Computed values

an estimate of Ce³⁺'s light (PBEsol ΔSCF and a learned potential's force constants) gives Ca4ZnO5 [I4] a Ce(III) luminescence Stokes shift (est.) of 0.30 eV and an estimated FWHM of each of the two Ce³⁺ emission bands at 300 K of 233 meV. an estimate of Ce³⁺'s light (PBEsol ΔSCF and a learned potential's force constants) predicts that Lu$_{4}$Hf$_{3}$O$_{12}$ [No. 2] (site: Lu3) has a Ce(III) luminescence Stokes shift (est.) of 0.24 eV and an estimated FWHM of each of the two Ce³⁺ emission bands at 300 K of 208 meV. an estimate of Ce³⁺'s light (PBEsol ΔSCF and a learned potential's force constants) gives Y$_{4}$Zr$_{3}$O$_{12}$ [No. 2] a Ce(III) luminescence Stokes shift (est.) of 0.34 eV and an estimated FWHM of each of the two Ce³⁺ emission bands at 300 K of 251 meV. an estimate of Ce³⁺'s light (r²SCAN+U ΔSCF and a learned potential's force constants) predicts that SrMgP$_{3}$O$_{2}$N$_{5}$ [No. 14] has a Ce(III) luminescence Stokes shift (est.) of 0.22 eV and an estimated FWHM of each of the two Ce³⁺ emission bands at 300 K of 193 meV.